Calculated properties

PET-OMat-S (machine-learned potential) run on Na₂CdPb intermetallic (#216), neutral antisite lead on the cadmium sublattice, relative to the pure elements, supercell of 32 atoms finished: defect formation energy = -0.01 eV
GGA-PBE run on cobalt, (111) film, approximately 8 Å thick, with Ru on the outermost Co sites finished: net moment = 0.74 μB/atom
GGA-PBE run on Al₂As₃Ga₃P₂ (#8) finished: hole mass (harmonic mean over directions) = 0.174 m_e, energy of mixing from Ga3Al2P5 and Ga3Al2As5 in the Cm structure = 10.13 meV/atom
GGA-PBE run on (100)-oriented GeSi₃TiV surface (#5), d_slab = 4.2 Å finished: surface energy = 1.49 J/m2
GGA-PBE run on tungsten trioxide (#221), fluorine-for-oxygen substitution, site fraction 1/24 finished: theoretical widest gap near the Fermi level = 0.453 eV, theoretical gap between filled and empty levels = 0.000 eV; vs lab value: undoped WO3 (phase not stated): band gap 2.6 eV (direct)
PW91 run on (110)-oriented GeNiPtSi surface (#26), d_slab = 9.1 Å finished: work function = 4.79 eV
r²SCAN run on W (Im-3m), (110) surface, 4.5 Å film finished: work function = 4.64 eV; vs lab value: work function 5.25 eV (bcc, (110) face, thermionic emission)
GGA-PBEsol run on Al5As4Sb (I-4m2) finished: bulk modulus = 68 GPa
GGA-PBEsol run on barium phosphide Ba₃P₄ (#9), neutral barium vacancy (site 2 of 2), P-rich case, periodic cell with 28 atoms (remark: doubtful: it includes the strain energy of another functional's geometry) finished: defect formation energy = 1.92 eV
HSE06@PBE run on ordered Ga₀.₅Al₀.₅N (#6), neutral antisite gallium on the aluminum sublattice (site 2 of 4), cell size N_atoms = 32 finished: theoretical gap between filled and empty levels = 4.207 eV
AM05 run on diamond cubic Si (Fd-3m), O substituting for Si, 1 in 54 (remark: doubtful: it includes the strain energy of another functional's geometry) finished: substitution energy = -0.26 eV
RPBE run on IrCo intermetallic (#12), (001) slab, d_slab = 4.3 Å (remark: doubtful: it includes the strain energy of another functional's geometry) finished: surface energy = 2.86 J/m2
GGA-PBEsol run on yttrium holmium nitride Y₃HoN₄ (#221) finished: volume = 14.2 Å³/atom
LDA run on (001)-oriented rock salt magnesium sulfide surface (#225), d_slab = 7.8 Å (remark: doubtful: it includes the strain energy of another functional's geometry) finished: surface energy = 0.70 J/m2
LAK run on ordered In₀.₇₅Al₀.₂₅As (#160), neutral antisite aluminum on the arsenic sublattice (site 4 of 4), relative to the pure elements, supercell of 32 atoms (remark: doubtful: it includes the strain energy of another functional's geometry) finished: defect formation energy = 2.71 eV
GGA-PBE run on (010)-oriented ordered PtSe₀.₅Te₁.₅ surface (#8), d_slab = 8.0 Å (remark: doubtful: it includes the strain energy of another functional's geometry) finished: surface energy = 0.72 J/m2